Computed values

Y2HfTiO7 (Cm) (-3% biaxial strain in the (010) plane) was studied in PBE, where its longest distance from Ti to its first shell of neighbours equals 1.918 Å and its strain normal to the (010) plane equals 4.058 %.

F1 Ga1 Mn1 O5 Sr2 (Pmmm) (strained +4.5% in shear between [100] and [001]) was studied in r2SCAN (remark: not the ground state), where its net magnetic moment equals 0.30 μB/atom.

Within PBEsol, a sheet of MoReS2Se2 (remark: doubtful) is found to have a work function of 4.68 eV.

Ge1 Ni1 Pd1 Si1 (Pmn21) was studied in PBEsol, where its density equals 7.937 g/cm³, its mean distance to the nearest neighbour equals 2.363 Å, its lattice constant a equals 3.449 Å, its lattice constant b equals 5.453 Å, its lattice constant c equals 5.914 Å and its mean distance from the Pd site to its 10 nearest neighbours equals 2.612 Å.

Within PBEsol, Ag3 Au1 O2 (R-3m) (at 7.5 GPa) is found to have a volume of 15.5 Å³/atom.

Within PBEsol, Co4 Mn1 Ni3 (P-4m2) (biaxially strained by +3% in the (100) plane) is found to have a volume of 10.8 Å³/atom.

Ba4SrZr5O15 (Cmmm) was studied in MACE-MPA-0 (machine-learned potential), where its volume equals 15.3 Å³/atom.

MgZn2O3 (P3m1) was studied in optB86b-vdW, where its mean electron effective mass equals 0.23 m_e.

In1 Lu1 Pd1 (P-62m) (biaxially strained by -2% in the (0001) plane) was studied in r2SCAN, where its strain normal to the (0001) plane equals 2.664 %.

Ag1 F4 K2 (C2/m) was studied in PBE, where its volume equals 17.9 Å³/atom. In the lab, Ag1 F4 K2 (Cmce) shows a volume of 17.95 Å³/atom (200 K, diffraction).

Within MACE-MPA-0 (machine-learned potential), SrAl2SnO6 (P4/mmm) is found to have a lowest optical phonon at the zone centre (negative if imaginary) of -173.3 cm⁻¹.

Within WC, Ca1 O6 Pb1 Sn2 (P4/mmm) is found to have a calculated smallest direct gap of 2.049 eV.